DFT results

InGaN2 [No. 156] (at 6 GPa) was studied in PET-OMAD-S (machine-learned potential), where its mean atomic volume equals 12.9 Å³/atom. wurtzite SiGe [No. 186] (+3.6% biaxial strain in the (0001) plane) was studied in MACE-MPA-0 (machine-learned potential), where its mean atomic volume equals 23.2 Å³/atom. MgCr2O4 [No. 227] was studied in MACE-MPA-0 (machine-learned potential) (remark: not the ground state), where its mean atomic volume equals 10.9 Å³/atom. When it is measured, the volume is 10.32 Å³/atom (293 K, diffraction). Within PBEsol, Sc3InN4 [No. 15] is found to have a calculated density of 5.518 g/cm^3, a ⟨dNN⟩ of 2.207 Å, an a-axis lattice constant of 11.03 Å, a length of lattice vector b of 6.390 Å, a unit cell dimension c of 5.536 Å and an angle between the a and c axes of the conventional cell of 109.4 deg. Within mBJ, SnSi4C5 [No. 160] is found to have a direction-averaged hole mass mh (harmonic mean) of 0.612 m_e. Within PBEsol, TaNbW2As8 [No. 8] is found to have a mean atomic volume of 17.2 Å³/atom. Within PBE, NiSnNb2O8 [C2/m] (+1% biaxial strain in the (001) plane, other dimensions held) is found to have a largest atomic spin magnetic moment of 1.582 μB, an E(ε) − E(0) of 1.407 meV atom⁻¹ and a mean in-plane stress (negative in compression) of 1.987 GPa. Zn2InScO5 [No. 194] was studied in SevenNet-l3i5 (machine-learned potential), where its B0 equals 138 GPa. Within PET-OMat-S (machine-learned potential), NiCoAl [No. 216] is found to have a mean atomic volume of 13.6 Å³/atom. Within PBEsol, Cr2In [No. 139] (+3.6% shear strain between [100] and [001]) is found to have a density of electronic states g(E) within roughly 0.2 eV on either side of the Fermi level of 0.911 states/eV per atom, an average Fermi velocity of 2.775 10⁵ m/s, an E(ε) − E(0) of 5.617 meV atom⁻¹ and a shearing stress (τ) of 3.524 GPa. Within HSE06@PBE, Al3B5N8 [Cm] (-1% uniaxial strain along [100]) is found to have a calculated direct band gap of 4.612 eV. Within PBE, zinc-blende CdO is found to have a B0 of 92 GPa. In the lab, CdO (halite, Fm-3m) shows a bulk modulus of 148 GPa (static compression). Hg2STe [No. 156] (+1% biaxial strain in the (0001) plane) was studied in PET-MAD-S 1.6 (machine-learned potential), where its mean atomic volume equals 31.1 Å³/atom. YSc6N7 [C2/m] (+1% biaxial strain in the (010) plane) was studied in PBE, where its E(ε) − E(0) equals 3.180 meV atom⁻¹ and its mean in-plane stress (negative in compression) equals 4.200 GPa. Within PET-OMAD-S (machine-learned potential), ScAg2 [No. 139] is found to have a ΔHf of -0.33 eV atom⁻¹. Na2SiO3 [No. 36] (-2.4% biaxial strain in the (010) plane) was studied in revPBE, where its me* equals 0.48 m_e. LiAuI4 [P21/c] (+1.5% biaxial strain in the (001) plane) was studied in LAK, where its calculated direct band gap equals 0.851 eV. Within PBE+D3(BJ), FeS [No. 129] is found to have a mean atomic volume of 15.6 Å³/atom. Measurements on it find a volume of 16.98 Å³/atom (diffraction). Within PET-OMAD-S+D3(BJ) (machine-learned potential), MgZnSe2 [No. 156] (+1.6% biaxial strain in the (0001) plane) is found to have a mean atomic volume of 23.9 Å³/atom. In4GaSb5 [No. 44] (+1.2% uniaxial strain along [001]) was studied in PET-OMAD-S (machine-learned potential), where its E(ε) − E(0) equals 0.544 meV atom⁻¹ and its uniaxial stress (tension positive) equals 0.451 GPa. Within SevenNet-0 (machine-learned potential), Gd2Au2GaSb [No. 187] is found to have a mean atomic volume of 23.4 Å³/atom. WMo3Se2Te6 [No. 156] was studied in LDA, where its calculated E_gap equals 0.57 eV. NbMo7 [No. 12] was studied in PBEsol, where its density of electronic states g(E) within roughly 0.2 eV on either side of the Fermi level equals 0.566 states/eV per atom. Rb6NiGe2O8 [No. 2] was studied in PBE+U, where its net magnetization equals 0.12 μB/atom.